1. Sr₆ZnBi₂ [P-62m]: r2SCAN cell volume per atom 38.8 Å3/atom
2. BaAg₂HfSe₄ [I222]: PBEsol incompressibility 36 GPa
3. ordered In₀.₆Al₀.₄As₀.₂Sb₀.₈ [I-4m2], (1 0 0) surface, film thickness 4.5 Å: WC ionization potential 4.68 eV
4. ScRh₂Si [I4/mmm], (1 0 0) surface, film thickness 6.2 Å: PBEsol computed Eg 0.00 eV
5. antimonselite (Sb₂Se₃): rev-vdW-DF2 cell volume per atom 27.4 Å3/atom; vs measured: volume = 26.92 Å³/atom (diffraction)
6. ordered W₀.₅Mo₀.₅SSe [P-6m2], neutral oxygen interstitial defect (Oᵢ), 36 atoms per supercell: optB88-vdW (remark: doubtful: the cells may differ in a second way, such as a distortion that only some of them made, so their differences needn't come from the stated change) computed maximum gap around the Fermi energy 0.229 eV, computed HOMO-LUMO gap 0.229 eV; vs measured: W0.5Mo0.5SSe (alloy, P63/mmc): optical gap = 1.74 eV (nanostructure, UV-Vis absorbance)
7. YWN3 [Pmc21], (010) surface, 11.8 Å film: HISS computed Eg (direct) 3.012 eV
8. FeBi2O6 [P42/mnm], Si substituting for Bi, 1 in 8: PBEsol (remark: doubtful) energy of substitution -3.93 eV